First-principles data

Q: What does Stillinger-Weber (force field) give for Cd1 Hg1 Se2 (Pmn2$_1$, no. 31)?
A: The average volume per atom is 27.9 Å³/atom.

Q: What does DFT (r2SCAN) give for monoclinic caustic soda?
A: The average volume per atom is 10.2 Å³/atom.
In experiments on it, the volume is 10.98 Å³/atom (diffraction).

Q: What does DFT-PBEsol give for IrPdNi2Si4 (Pm) (+1% biaxial strain in the (010) plane)?
A: The average volume per atom is 13.2 Å³/atom.

Task: estimate the rigid-ion Morse (force field) result for MgZn5O6 (P3m1) (+0.8% biaxial strain in the (10-10) plane).
Answer: average volume per atom 11.8 Å³/atom

Task: estimate the DFT-PBEsol result for Si4 Ti1 Zr1 (C2/m, no. 12).
Answer: average volume per atom 15.1 Å³/atom

Task: estimate the revPBE result for BeCd2HgS4 (Pm).
Answer: average volume per atom 23.5 Å³/atom

Q: What does PET-OMat-S (machine-learned potential) give for Mo4As3P (C2) (-0.5% biaxial strain in the (100) plane)?
A: The average volume per atom is 15.8 Å³/atom.

Task: estimate the DFT-PBE result for Ag1 Al11 V4 (P4mm, no. 99).
Answer: average volume per atom 15.0 Å³/atom

Q: What does DFT-PBEsol give for Ge3SnTi2O9 (P4/mmm)?
A: The average volume per atom is 12.1 Å³/atom.

Q: What does DFT (r2SCAN) give for Co3 Si1 Sn3 (Cm, no. 8) (+1% (001) biaxial strain)?
A: The average volume per atom is 16.7 Å³/atom.

Q: What does DFT (r2SCAN) give for wurtzite GaAs (P63mc)?
A: The average volume per atom is 22.8 Å³/atom.
As measured, GaAs (F-43m) has a volume of 22.59 Å³/atom (diffraction).

Task: estimate the SevenNet-0 (machine-learned potential) result for C2 Mo3 (P6$_3$/mmc, no. 194) (at 8 gigapascals).
Answer: average volume per atom 11.7 Å³/atom

Task: estimate the RPBE result for rock-salt zirconium(III) nitride.
Answer: average volume per atom 12.3 Å³/atom
Measurements on it find a volume of 11.99 Å³/atom (diffraction).

Task: estimate the DFT-PBEsol result for Al1 Ga1 N1 P1 (R3m, no. 160).
Answer: average volume per atom 15.1 Å³/atom

Task: estimate the PBE+D3(BJ) result for Hf2 S5 Se1 Ta1 (Cm, no. 8) (+3% (001) biaxial strain).
Answer: average volume per atom 21.9 Å³/atom

Q: What does DFT (r2SCAN) give for Ge2 Si2 Ta1 Ti3 (Pmmm, no. 47)?
A: The average volume per atom is 15.6 Å³/atom.

Q: What does PBE+D3(BJ) give for Hg1 O3 Si1 (C2/m, no. 12)?
A: The average volume per atom is 12.9 Å³/atom.

Q: What does spline MEAM (force field) give for elemental silicon clathrate VIII (at 0.5 gigapascals)?
A: The average volume per atom is 21.9 Å³/atom.
When Si (Fd-3m) at ambient pressure is measured, the volume is 20.02 Å³/atom (diffraction).

Task: estimate the DFT-PBEsol result for face-centered cubic columbium.
Answer: average volume per atom 18.1 Å³/atom
In experiments on Nb (Im-3m), the volume is 17.98 Å³/atom (diffraction).

Q: What does DFT (r2SCAN) give for Au1 Mn3 Zn2 (Cmmm, no. 65)?
A: The average volume per atom is 15.0 Å³/atom.

Q: What does MACE-MPA-0 (machine-learned potential) give for Al1 Ga1 In1 P3 (Imm2, no. 44) (+1% (001) biaxial strain)?
A: The average volume per atom is 22.8 Å³/atom.

Task: estimate the MACE-MPA-0 (machine-learned potential) result for Fe1 Ru1 V2 (P4/mmm, no. 123).
Answer: average volume per atom 12.8 Å³/atom

Q: What does DFT-PBEsol give for Al2 Ga1 In1 O6 (R3, no. 146) (R3 ordered phase, 25% dissimilar pairs)?
A: The average volume per atom is 9.8 Å³/atom.

Q: What does DFT-PBE give for Li1 Na1 O4 Sc2 (C2/m, no. 12)?
A: The average volume per atom is 11.3 Å³/atom.

Q: What does DFT-PBEsol give for Ni1 Pd5 Si3 (Amm2, no. 38)?
A: The average volume per atom is 13.5 Å³/atom.

Q: What does rigid-ion Morse (force field) give for Mg1 O6 Si2 Zn1 (Cm, no. 8)?
A: The average volume per atom is 10.0 Å³/atom.

Task: estimate the Stillinger-Weber (force field) result for Zn2SeTe (P3m1).
Answer: average volume per atom 25.6 Å³/atom

Q: What does SevenNet-0 (machine-learned potential) give for O4 V1 W1 (Pnc2, no. 30)?
A: The average volume per atom is 11.5 Å³/atom.

Task: estimate the CHGNet 0.3.0 (machine-learned potential) result for lanthanum orthotantalate (LaTaO$_4$) (R$\bar{3}$m, no. 166).
Answer: average volume per atom 12.7 Å³/atom
When LaTaO4 (Cmc21) is measured, the volume is 13.63 Å³/atom (diffraction).

Q: What does DFT (LDA) give for iridium(IV) oxide (IrO$_2$) (P4$_2$/mnm, no. 136)?
A: The average volume per atom is 10.3 Å³/atom.
Experimentally, IrO2 (P42/mnm) has a volume of 10.68 Å³/atom (diffraction).

Task: estimate the DFT-PBEsol result for Cd1 Cs2 O6 S2 (R$\bar{3}$m, no. 166).
Answer: average volume per atom 17.4 Å³/atom

Q: What does GFN1-xTB (tight binding) give for Ge5 Si3 (P3m1, no. 156) (at 6 gigapascals)?
A: The average volume per atom is 21.9 Å³/atom.